Computed values

| Compound | Symmetry | Theory | Volume [Å3/atom] | experimental value |
|---|---|---|---|---|
| HCdOF | Pmn21, #31 | PBEsol | 11.4 | - |
| intermetallic Sc3CoCu2 | P4/mmm, #123 | r2SCAN | 16.5 | - |
| Sr4Ag4TeS3Br4 | I4mm | PBEsol | 24.7 | - |
| B19 MoRh | Pmma | r2SCAN | 14.5 | - |
| chalcostibite CuSbS2 | - | PBEsol | 20.0 | volume = 20.70 Å³/atom (diffraction) |
| ZnCN2 | R-3m, #166 | vdW-DF2 | 11.6 | ZnCN2 (I-42d): volume = 13.16 Å³/atom (293 K, diffraction) |
| intermetallic Ru2Co3 | C2/m, #12 | PBEsol | 11.4 | - |
| manganese gallium germanide MnGaGe | P4/nmm, #129 | LDA | 14.1 | - |
| lead tin selenide PbSn4Se5 | C2/m, #12 | PBEsol | 26.7 | - |
| Cd3SeTe2 | Cc, #9 | bond-order (force field) | 31.7 | - |
| intermetallic Ag5In | R32, #155 | PBEsol | 17.3 | - |
| GeSe | R-3m, #166 | rVV10 | 24.5 | GeSe (Pnma): volume = 22.57 Å³/atom (diffraction) |